First-principles data

## CoPd (P-6m2), +0.75% uniaxial strain along [0001]
DFT (PBEsol) results
magnetic moment: 1.1 μB per atom
expt.: unstrained CoPd (alloy, Fm-3m): saturation moment per atom = 1.165 μB (magnetic induction)

## Fe4Co2PtNi (Amm2)
LAK results
magnetic moment: 2.1 μB per atom

## MgFeO₂ (R3̄m), +1% [11̄00] uniaxial strain
optB86b-vdW results
magnetic moment: 1.0 μB per atom

## VFe3N (Pm-3m)
optB88-vdW results
remark: doubtful
magnetic moment: 0.3 μB per atom

## Fe₇Co (Im3̄m), -2% [110] uniaxial strain
DFT (PBE) results
magnetic moment: 2.3 μB per atom

## SnReSe₄ (P3m1), P = 0.5 GPa
DFT (LDA) results
magnetic moment: 0.1 μB per atom

## GdCoAgB₂ (I4̄m2), P = 16 GPa
rSCAN results
magnetic moment: 1.6 μB per atom

## HfVS₄, 2D form
DFT (PBEsol) results
magnetic moment: 0.2 μB per atom

## Bi₂AlFeO₆ (R3)
mBJ results
remark: not the ground state
magnetic moment: 0.5 μB per atom

## MnFe2Pd2Ni7 (Pmm2), -1.6% uniaxial strain along [010]
TPSS results
magnetic moment: 1.2 μB per atom

## Li₅Ti₂Ni₅O₁₂ (C2)
PBE+U results
magnetic moment: 0.0 μB per atom

## vanadium(IV) oxide (Fm3̄m), P = 6 GPa
DFT (PBE) results
magnetic moment: 0.3 μB per atom